Simulation summary

HSEsol run on Ca2AlTaO6 (P21/c) finished: cell parameter a = 5.320 Å, b-axis lattice constant = 5.386 Å, unit-cell edge length c = 9.227 Å, crystallographic angle β = 125.06 degrees
r²SCAN run on elpasolite Cs2AgInCl6 finished: cell parameter a = 10.521 Å; vs experimental value: a = 10.469 Å (213 K, diffraction)
CAM-B3LYP run on β-LiGaO2, on the r2SCAN structure finished: calculated minimum direct band gap = 8.25 eV; vs experimental value: band gap 5.6 eV (powder, optical band gap)
r2SCAN0 run on LaAl (Cmcm, No. 63) finished: atomic volume = 26.6 Å3/atom
vdW-DF-cx run on Co3Al2Si3O12 (Ia-3d) finished: calculated Eg = 0.92 eV
BEEF-vdW run on A15 V3Ge (Pm-3n) finished: aggregate shear modulus = 50.3 GPa, effective isotropic Young modulus Y = 138 GPa, isotropic Poisson ratio ν = 0.375, elastic tensor component C11 = 254 GPa, elastic tensor component C12 = 150 GPa, elastic tensor component C13 = 150 GPa; vs experimental value: C11 286.6 GPa (A15, single crystal, 77 K), C12 108.2 GPa (A15, single crystal, 298 K)
RPBE run on hcp Gd finished: atomic volume = 35.4 Å3/atom; vs experimental value: volume 33.10 Å³/atom (diffraction)
GGA-PBE run on kamiokite (Fe2Mo3O8) finished: local spin moment on Fe = 3.32 μB; vs experimental value: ordered moment 4.61 μB (hexagonal polar, for Fe, 1.7 K, neutron powder diffraction)
r2SCANh run on AlB2-type ScB2 (P6/mmm, No. 191) finished: aggregate shear modulus = 210 GPa, effective isotropic Young modulus Y = 466 GPa, isotropic Poisson ratio ν = 0.111, elastic tensor component C11 = 526 GPa, elastic tensor component C12 = 48.1 GPa, elastic tensor component C13 = 61.8 GPa; vs experimental value: Young's modulus 480 GPa (experiment quoted from Levchenko et al.)
LAK run on cubic perovskite EuTiO3 finished: bulk modulus K = 193 GPa; vs experimental value: bulk modulus 180.9 GPa (cubic perovskite, powder, 300 K, high-pressure x-ray diffraction)
HSE06+D3 run on cubic KMnF3 finished: calculated Eg = 5.09 eV
SCAN run on AuI (P4_2/ncm, No. 138) finished: cell parameter a = 4.343 Å, unit-cell edge length c = 14.156 Å; vs experimental value: a = 4.36 Å (AuI type, tetragonal)
GGA-PBE run on A15 V3Ir finished: ΔHf = -0.50 eV per atom
r2SCAN+D4 run on ScCu2 (I4/mmm, No. 139) finished: atomic volume = 14.6 Å3/atom
revPBE run on rutile MnF2 (P42/mnm) finished: cell parameter a = 5.009 Å, unit-cell edge length c = 3.352 Å; vs experimental value: a = 4.873, c = 3.31 Å (rutile)
r²SCAN run on chalcopyrite ZnGeP2 (I-42d) (remark: of the electrons alone, at long wavelengths) finished: index of refraction = 3.25, birefringence = 0.0400; vs experimental value: refractive index 3.14 (at 2300 nm), size of the birefringence 0.0397 (single crystal, long-infrared value)
PBE0 run on Ba4Au3Ge20 (Pm-3n, No. 223) finished: ΔHf = -0.33 eV per atom
vdW-DF3-opt2 run on Hf3Ge2 (P4/mbm, No. 127) finished: ΔHf = -0.71 eV per atom
PBE0 run on hauerite (MnS2) finished: aggregate shear modulus = 36.8 GPa, effective isotropic Young modulus Y = 93.3 GPa, isotropic Poisson ratio ν = 0.267, elastic tensor component C11 = 118 GPa, elastic tensor component C12 = 40.8 GPa, elastic tensor component C13 = 40.8 GPa
r²SCAN run on YVO4 (I4_1/amd, No. 141) finished: ε∞ = 3.96
r2SCAN0 run on 2H-WSe2 (P63/mmc), on the r2SCAN+rVV10 structure finished: calculated minimum direct band gap = 2.61 eV; vs experimental value: smallest direct gap 1.71 eV (2H, 77 K, A exciton transition energy, exciton binding not added)
BLYP run on iseite (Mn2Mo3O8) finished: calculated minimum direct band gap = 0.83 eV
HSE06+D3 run on CsBa2SnS4Cl (P2_1/c, No. 14) finished: calculated minimum direct band gap = 3.88 eV
MS2 run on cubic Heusler Ni2MnGa finished: ΔHf = -0.34 eV per atom; vs experimental value: formation enthalpy -119.2 kJ/mol (298 K, direct reaction calorimetry)
GGA-PBEsol run on Re2C (P63/mmc) finished: atomic volume = 11.4 Å3/atom
r2SCANh run on C15 ZrCo2 (Fd-3m, No. 227) finished: net magnetic moment μ = 0.68 μ_B/atom
CAM-B3LYP run on CsCdInTe3 (C2/c, No. 15), on the r2SCAN+rVV10 structure finished: calculated minimum direct band gap = 4.51 eV; vs experimental value: band gap 1.78 eV (monoclinic)
LDA run on Cs2W3O9(TeO3) (P63) finished: bulk modulus K = 69 GPa
GGA-PBEsol run on 1T-SnS2 finished: bulk modulus K = 24 GPa; vs experimental value: bulk modulus 27.9 GPa
revPBE+D3 run on La4InSbS9 (P41212) finished: calculated Eg = 2.19 eV; vs experimental value: optical gap 2.07 eV
AM05 run on La5Si3 (I4/mcm, No. 140) finished: ΔHf = -0.64 eV per atom
revPBE run on hexagonal Fe2P finished: aggregate shear modulus = 93.6 GPa, effective isotropic Young modulus Y = 244 GPa, isotropic Poisson ratio ν = 0.306, elastic tensor component C11 = 336 GPa, elastic tensor component C12 = 142 GPa, elastic tensor component C13 = 159 GPa